formula & symmetry & system & experimental value & theory & remark & result \\
\hline
Al2GaP2As & I-4m2 & uniaxially strained by +4.5% along [110] & - & r2SCAN meta-GGA & - & mean ε_trans -1.322 % \\
SnAu2Cd & Fm-3m & - & - & vdW-DF-cx & without LO-TO splitting & ω_max(Γ) 110 1/cm \\
tetragonal platinum monosulfide & - & (110) plane strained biaxially by -2.4% & unstrained PtS (P42/mmc): optical gap = 1.4 eV (at an unstated temperature, by diffuse reflectance) & HSE06 hybrid DFT & - & calculated bandgap energy 1.8 eV \\
AlBP2 & P3m1 & at 1.5 GPa & - & r2SCAN meta-GGA & - & cell parameter a 3.491 angstrom; c-axis lattice parameter 5.969 angstrom; mass density 2.630 g/cm^3; mean nearest-neighbor separation 2.080 angstrom; min. Al–1NN distance 2.252 angstrom; longest Al–neighbour distance in the first coordination sphere 2.363 angstrom \\
C4O6 & P2_1/c & at 4 GPa & - & r2SCAN+D3(BJ) & - & lowest Γ-point phonon frequency excluding acoustic modes (imaginary reported as negative) -96.62 1/cm \\
ZnCdGa4O8 & C2/m & +1.2% shear strain between [001] and [010] & - & r2SCAN meta-GGA & - & mean nearest-neighbor separation 1.929 angstrom; min. Zn–1NN distance 2.064 angstrom; longest Zn–neighbour distance in the first coordination sphere 2.161 angstrom \\
Y6Sb3AsSe2 & C2 & - & - & revTPSS & - & electronic density of states near the Fermi level (within about 0.4 eV) 0.310 states/eV per atom \\
Cs2HgGeCl6 & Fm-3m & - & - & GGA-PBEsol & - & volume 29 Å³ per atom \\
Ga6PtNiCo4 & I4/mmm & at 15 GPa & - & r2SCAN meta-GGA & - & relative volume variation -6.394 % \\
defect chalcopyrite manganese selenogallate & - & (001) plane strained biaxially by -2.4% & unstrained MnGa2Se4 (I-4): ordered moment = 4.8 μB (for Mn, neutron powder diffraction at 4.2 and 3 K) & HSE06 hybrid DFT & - & maximum local spin moment 4.531 μB; total energy per atom referenced to zero strain 4.224 meV per atom; average in-plane normal stress (+ tensile, − compressive) -1.140 GPa \\
HgTaPd & P4/nmm & - & - & r2SCAN meta-GGA & - & volume 18 Å³ per atom \\
Sn2Pb3SeTe4 & I4mm & uniaxially strained by +2.4% along [100] & - & r2SCAN+rVV10 & - & volume 33 Å³ per atom \\